## PtCo2Si6 [Immm], (001) surface, 17.3 Å film
vdW-DF-cx results
calculated VBM–CBM gap: 0.00 eV

## InAlPAs [R3m]
PBEsol results
calculated VBM–CBM gap: 0.76 eV

## CsMgF3 [Pm-3m]
mBJ results
calculated VBM–CBM gap: 9.93 eV

## ZrPtSi [Pnma], (001) surface, d_slab = 18.8 Å
PBEsol results
calculated VBM–CBM gap: 0.00 eV

## CoAg [R3̄m], (101̄0) surface, d_slab = 3.9 Å
PBEsol results
calculated VBM–CBM gap: 0.00 eV

## Zn₆Te₄SSe [P4̄m2]
PBE0@PBE results
calculated VBM–CBM gap: 2.71 eV

## NaSnN [P6₃mc], (112̄0) surface, d_slab = 10.0 Å
HSE06 results
calculated VBM–CBM gap: 1.32 eV

## Na₃Bi [Fm3̄m], (110) surface, d_slab = 10.8 Å
PBEsol+D3(BJ) results
calculated VBM–CBM gap: 0.00 eV
expt.: Na3Bi (bilayer (two triple layers), (001) oriented, P63/mmc): band gap = 0.41 eV (few layers, film, 2 layers, 5 K, scanning tunnelling spectroscopy)

## NaSi₂N₃ [Cmc2₁]
HSE06 results
calculated VBM–CBM gap: 5.76 eV

## Sb₂Se₃ [Pnma], 2D form, 2-layer
LDA results
calculated VBM–CBM gap: 0.70 eV
expt.: bulk Sb2Se3 (Pnma): band gap = 1.2 eV (300 K)

## Mg4In8SbAs3 [Cm]
WC results
calculated VBM–CBM gap: 0.00 eV

## A-type Sc₂O₃, (0001) surface, d_slab = 22.2 Å
LDA results
calculated VBM–CBM gap: 3.52 eV
expt.: bulk Sc2O3 (cubic, Ia-3): band gap = 6.0 eV